First-principles data

With LDA, we obtain for BaPt3Ga4 in P4/mmm a volume per atom of 19.0 Å³ per atom.
Calculations on SnPd5 in C2, #5 (on the lattice of Ag5Sn) with r2SCAN yield a softest optical mode frequency at q = 0 (negative if unstable) of 26.66 1/cm.
Calculations on AlBiCu2OSe3 in P1, #1 with r2SCAN+D3(BJ)-ATM yield a volume per atom of 20.2 Å³ per atom.
In experiments on unstrained C (diamond, Fd-3m), the highest zone-centre phonon is 1332 cm⁻¹ (single crystal, Raman). With LDA, we obtain for C in R-3m, #166 (+3.6% uniaxial strain along [0001]) (remark: doubtful: the k-mesh, or the interpolation on it, may be too coarse; without LO-TO splitting) a highest-frequency Γ mode without LO–TO splitting of 1612 1/cm.
Calculations on CdCuAgSiSe4 in I-4, #82 with PET-OMat-S (machine-learned potential) yield a softest optical mode frequency at q = 0 (negative if unstable) of 35.59 1/cm.
Calculations on SnKH in P2_1/m, #11 with HSE06 yield a calculated direct gap E_g,dir of 0.886 eV.
Calculations on In2Sb in P63/mmc with HSE06 yield a calculated band gap of 0.00 eV.
With PBEsol+D3(BJ), we obtain for wurtzite BeO in P63mc (+2.25% shear strain between [1-100] and [11-20]) a strain energy of 1.689 meV per atom and a shear stress of 3.559 GPa.
With rVV10, we obtain for HgF in I4/mmm, #139 (at 4 GPa) a calculated direct gap E_g,dir of 2.097 eV.
With HSE06, we obtain for HfTaIr2 in Pm a formation enthalpy of -0.90 eV per atom.
With optB88-vdW, we obtain for IrHfGe in P-6m2, #187 a volume per atom of 16.9 Å³ per atom.
With evGW@r2SCAN, we obtain for KAlSe2 in I4/mcm a calculated band gap of 5.02 eV.
With LDA, we obtain for Al3GaSbAs3 in Pmm2, #25 (remark: doubtful) an effective mass of electrons of 0.15 m_e.
Calculations on Cd3Sn3Se2Te4 in C2/m with r2SCAN yield a ρ_calc of 6.588 g/cm^3, a mean nearest-neighbour (NN) spacing of 2.979 Å, a lattice parameter a of 18.77 Å, a b-axis lattice constant of 4.345 Å, a c-axis length of 8.639 Å and a conventional unit cell angle β of 102.9 °.
Calculations on TiO2-II in Pbcn (-1% biaxial strain in the (001) plane) with r2SCAN yield a strain energy of 2.410 meV per atom and an average in-plane stress (σ_xx + σ_yy)/2 (tensile > 0) of -3.849 GPa.
With PBEsol, we obtain for In3IrLa4 in Pmm2, #25 a softest optical mode frequency at q = 0 (negative if unstable) of -34.35 1/cm.
Calculations on Zr3ZnC in Pm-3m with HSE06 yield a formation enthalpy of -0.52 eV per atom.
With PBEsol, we obtain for AlCu2Nb in P4mm, #99 a Debye temperature Θ_D from the average sound velocity of 420.7 K.
Calculations on ZnHgS2 in Pna2_1, #33 (+2% biaxial strain in the (001) plane, other dimensions held) with DD-r2SCANH yield a calculated band gap of 1.87 eV.
Calculations on ScGaAlN3 in P-3m1 with r2SCAN+SOC yield an effective mass of electrons of 0.43 m_e.
With PET-MAD-S 1.6+D3(BJ) (machine-learned potential), we obtain for SrIn2S2Se2 in Cccm a compression modulus of 37 GPa.
With MS-B86bl, we obtain for SrAg4Sb2 in R-3m, #166 a formation enthalpy of -0.34 eV per atom.
With PBEsol+DMFT, we obtain for V3Ta2 in Fmmm, #69 a largest lasting magnetic moment of any d shell in the paramagnetic regime of 0.329 μ_B, a maximum equal-time d-shell moment of 1.917 μ_B and a mass enhancement factor of 1.251.
Calculations on ZrSrP2O8 in P-3, #147 with HSE06 yield an effective mass of electrons of 0.80 m_e.
Calculations on Al4PdSi in I4_1/amd, #141 with WC yield a D(E) averaged from about 0.4 eV below to about 0.4 eV above E_F of 0.284 states/eV per atom.
Calculations on Lu4CS2 in Cmmm, #65 with SevenNet-l3i5 (machine-learned potential) (remark: without LO-TO splitting) yield a highest-frequency Γ mode without LO–TO splitting of 402 1/cm.
With PET-OMAD-S (machine-learned potential), we obtain for Mo5Ru2Nb in I4/mmm, #139 a formation enthalpy of 0.10 eV per atom.
Calculations on Ti2NbZn in Fm-3m with rMS-RPBEl yield a formation enthalpy of -0.05 eV per atom.
With B3LYP, we obtain for B2NP in P-4m2, #115 (-2% biaxial strain in the (001) plane) a calculated direct gap E_g,dir of 2.182 eV.
With PBEsol, we obtain for PbCsBr3 in Cmcm, #63 (+3.6% biaxial strain in the (010) plane, other dimensions held) (remark: without LO-TO splitting) a highest-frequency Γ mode without LO–TO splitting of 125 1/cm.
Experimentally, ScSi2 (P6/mmm) has a volume of 15.02 Å³/atom (diffraction). With PET-OMAD-S (machine-learned potential), we obtain for ScSi2 in Cmcm, #63 a volume per atom of 16.2 Å³ per atom.
With r2SCAN+D3(BJ), we obtain for Sn2Ru in I4/mcm, #140 a formation enthalpy of -0.14 eV per atom.